At the HSE06 level, orthorhombic Li4TiO4 (lithium orthotitanate) [Cmcm] shows a formation enthalpy of -2.5 eV/atom.
According to r2SCAN, cubic BaLa2O4 [Fd-3m] has a formation enthalpy of -3.4 eV/atom.
At the r²SCAN+rVV10 level, CuGaGeSiP4 [I-4] shows a formation enthalpy of -0.3 eV/atom.
According to r2SCAN, tetragonal Mn2SnO6 [P4_2/mnm] has a formation enthalpy of -1.9 eV/atom.
At the r2SCAN level, rhombohedral RbInO2 [R-3m] shows a formation enthalpy of -1.7 eV/atom.
According to r2SCAN, fluorite cadmium fluoride [Fm-3m] has a formation enthalpy of -2.5 eV/atom. In experiments on it, the formation enthalpy is -700 kJ/mol (298 K, thermochemical tables).
According to r2SCAN, trigonal Nb2Ni5Si3P3S2 [P3m1] has a formation enthalpy of -0.7 eV/atom.
At the r2SCAN level, orthorhombic KMn5Ge3 [Cmcm] shows a formation enthalpy of -0.2 eV/atom.
According to r2SCAN, tetragonal MnNi3Al4 [P4/mmm] has a formation enthalpy of -0.6 eV/atom.
According to r²SCANh, orthorhombic NbWO4 [Pbcn] has a formation enthalpy of -2.4 eV/atom.
At the HSEsol level, trigonal Cd9Zn2InPTe11 [P3m1] shows a formation enthalpy of -0.5 eV/atom.
At the r2SCAN level, tetragonal Zr4Fe3RuGe4 [P-42m] shows a formation enthalpy of -0.6 eV/atom.
At the r2SCAN level, hexagonal Ca12Sb3(BO3)4As [P6_3/mmc] shows a formation enthalpy of -2.6 eV/atom.
At the r2SCAN level, orthorhombic Cs2SiP2 [Ibam] shows a formation enthalpy of -0.6 eV/atom.
According to r2SCAN, monoclinic Na2Pd3Pt3GeSi3 [Cm] has a formation enthalpy of -0.7 eV/atom.
At the r²SCAN+U+rVV10 level, triclinic V2(BF4)F6 [P1] shows a formation enthalpy of -3.0 eV/atom.
According to r2SCAN, tetragonal Mg2SnGeN4 [I-4] has a formation enthalpy of -0.6 eV/atom.
At the HSE06 level, CaMo2O7 [P21] shows a formation enthalpy of -2.2 eV/atom.
At the r2SCAN level, LaIr3O6 [C2/m] shows a formation enthalpy of -1.4 eV/atom.
At the rev-vdW-DF2 level, orthorhombic ScOI (scandium oxyiodide) [Pmmn] shows a formation enthalpy of -2.7 eV/atom.
According to r²SCAN+rVV10, InSiSe3 [R-3] has a formation enthalpy of -0.6 eV/atom.
At the r2SCAN level, monoclinic Zr3N4 (zirconium(IV) nitride) [C2/c] shows a formation enthalpy of -1.7 eV/atom.
At the r²SCAN+rVV10 level, triclinic Zn4In3Ga3As6Te4 [P1] shows a formation enthalpy of -0.4 eV/atom.
At the r2SCAN level, orthorhombic La5RhSn4 [Cmcm] shows a formation enthalpy of -0.9 eV/atom.